rhombohedral Ti₄CN₃ (#166), (0001) in-plane biaxial strain of +1.5% by GFN1-xTB (tight binding) => volume 10 Å³/atom
YAlO3 (R-3c) by MACE-MPA-0+D3(BJ) (machine-learned potential) => volume 10 Å³/atom; vs measured: YAlO3 (P63/mmc): volume = 12.34 Å³/atom (diffraction)
Mg2AsI (P3m1) by PBE => volume 27 Å³/atom
trigonal GaAlP₂ (#156), -0.8% uniaxial deformation along [0001] by PET-MAD-S 1.6 (machine-learned potential) => volume 20 Å³/atom
Ta6O13 (C2/m), +0.8% biaxial strain in the (001) plane by PBE => volume 14 Å³/atom
orthorhombic GeSi₂O₆ (#21) by MACE-MPA-0 (machine-learned potential) => volume 15 Å³/atom
anti-CdI2-type Ag₂O by r2SCAN => volume 14 Å³/atom; vs measured: Ag2O (Pn-3m): volume = 17.50 Å³/atom (diffraction)
rhombohedral Ta₈C₅ (#166), -1.5% uniaxial deformation along [0001] by PBE => volume 13 Å³/atom
orthorhombic NbOSe (#65) by WC => volume 16 Å³/atom
cubic PbZr₃O₄F₆ (#225), (001) in-plane biaxial strain of -0.75% by PBEsol => volume 11 Å³/atom
hexagonal KPb₂AsF₂ (#187), P = 2 GPa by PET-OMat-S (machine-learned potential) => volume 23 Å³/atom
cubic NiSi₂ (#225), (001) in-plane biaxial strain of +1% by BLYP => volume 14 Å³/atom; vs measured: unstrained NiSi2 (Fm-3m): volume = 13.17 Å³/atom (diffraction)
trigonal Al₂YLuO₆ (#156) by SevenNet-l3i5 (machine-learned potential) => volume 12 Å³/atom
rhombohedral CoCu₃ (#166), (11-20) in-plane biaxial strain of -4.5% by PBEsol => volume 11 Å³/atom
face-centered cubic Ir by PBE => volume 14 Å³/atom; vs measured: volume = 14.15 Å³/atom (diffraction)
AgAuF4 (I4/mcm), -1% biaxial strain in the (001) plane by r2SCAN => volume 14 Å³/atom; vs measured: unstrained AgAuF4 (I4/mcm): volume = 15.12 Å³/atom (diffraction)